DFT results

HSEsol predicts that Ga5V4O16(PO4)·H2O [P1] has a D_calc of 2.78 g cm⁻³ and a decomposition energy ΔE_d (compound minus competing phases) of 24 meV atom⁻¹.

DFT-r2SCAN gives the (01-15) facet of Au2TbCa2As2 [R-3m] a surface formation energy of 0.48 J/m^2.

DFT-r2SCAN predicts that forsterite (magnesium orthosilicate) [Pnma] has a volume per atom of 10.3 Å^3/atom. In experiments on it, the volume is 10.34 Å³/atom (diffraction).

DFT-r2SCAN predicts that 3C-barium ruthenate has a net magnetic moment μ of 0.44 Bohr magnetons per atom. In experiments on it, the saturation moment per atom is 0.16 μB (3C cubic perovskite).

DFT-HSE06 predicts that HfGa18Lu17O53N [P3m1] has a calculated E_g (with SOC) of 3.46 eV.

the study of doping limits (r2SCAN+rVV10, against HSE06's band edges) gives NbLiSeS [R3m] an n-type dopability limit below the conduction-band minimum (CBM) of 0.62 eV and a p-type doping limit relative to the valence band maximum of -1.19 eV.

DFT-PBEsol predicts that Mg2Sc6B8F [P3m1] has a D_calc of 3.26 g cm⁻³, a decomposition energy ΔE_d (compound minus competing phases) of 26 meV atom⁻¹ and a DOS at E_F of 0.50 per eV per atom.

DFT-r2SCAN predicts that the (001) surface of LaY2S4 [Cmcm] has a surface formation energy of 0.71 J/m^2.